First-principles data

[r2SCAN+D4] Ca2AlNbO6 in P21/c: low-frequency dielectric constant = 22.9; vs experiment: static permittivity 27 (ceramic, at 7.02 GHz)
[B3LYP] SrHI3O9 in P21/c: calculated VBM–CBM gap = 5.07 eV
[r2SCAN+D3] spinel HgCr2S4 (remark: D3 may have made this false): cell length a = 10.236 Å; vs experiment: a = 10.237 Å (spinel)
[HSE06] BeBr2 in Ibam: calculated VBM–CBM gap = 6.41 eV
[HSEsol] KTA (KTiO(AsO4)): high-frequency dielectric constant = 3.25
[PBE] mixed-valence perovskite CsAuCl3: formation energy = -1.10 eV atom⁻¹
[LDA] tetragonal CsAuBr3 perovskite in I4/mmm: mean atomic volume = 30.6 Å^3/atom
[PBEsol] 2H-SnS2 in P-3m1: low-frequency dielectric constant = 14.1; vs experiment: static permittivity 6.2 (along c)